First-principles data

## Mn2Si5 [P4/mmm]
DFT (PBE) results
density of states within about 0.4 eV of the Fermi level: 0.627 states/eV per atom
spin polarisation near the Fermi level: -23.86 %
largest spin moment on one atom: 0.487 μB

## TaW₂MoS₈ [Pmm2, orthorhombic]
GFN1-xTB (tight binding) results
bulk modulus: 61 GPa

## AlB3N4 [Imm2]
PBE+D3(BJ) results
volume: 10 Å³ per atom

## Hf₃CrN₄ [Pm-3m, cubic]
SevenNet-l3i5 (machine-learned potential) results
remark: without LO-TO splitting
highest zone-center phonon: 449 cm⁻¹

## Al4PAs3 [Pmm2]
DFT (PBEsol) results
remark: doubtful
mean electronic relative permittivity: 9.268
long-wavelength refractive index (mean over directions): 3.044

## Ba₄BiSb [I4mm, tetragonal]
r2SCAN meta-GGA results
volume: 44 Å³ per atom

## PdTaNbS6, sheet, +3% biaxial strain in its plane
MACE-MPA-0 (machine-learned potential) results
energy relative to the unstrained cell: 24.14 meV/atom
mean in-plane stress, positive in tension: 3.661 N/m

## GaAlO₃ [R3c, rhombohedral]
DFT (PBEsol) results
volume: 9 Å³ per atom

## zirconium(IV) selenide [P2₁/c, monoclinic]
rVV10 results
volume: 24 Å³ per atom

## delafossite silver aluminium oxide [R-3m, rhombohedral], -3.6% uniaxial strain along [0001]
PET-OMat-S (machine-learned potential) results
remark: without LO-TO splitting
highest zone-center phonon: 720 cm⁻¹
expt.: unstrained AgAlO2 (3-layer polytype, R-3m): highest zone-centre phonon 711 cm⁻¹ (powder, Raman)

## CaHfPd₄P₄ [C2/m, monoclinic], +2% uniaxial strain along [010]
DFT (PBE) results
lattice constant a: 10.76 Å
lattice constant b: 4.091 Å
lattice constant c: 8.240 Å
density: 7.537 g/cm³
mean distance to the nearest neighbour: 2.425 Å
shortest distance from Pd to its first shell of neighbours: 2.343 Å

## Sn3Si3C2Ge4 [Pmm2]
r2SCAN meta-GGA results
formation energy: 0.4 eV per atom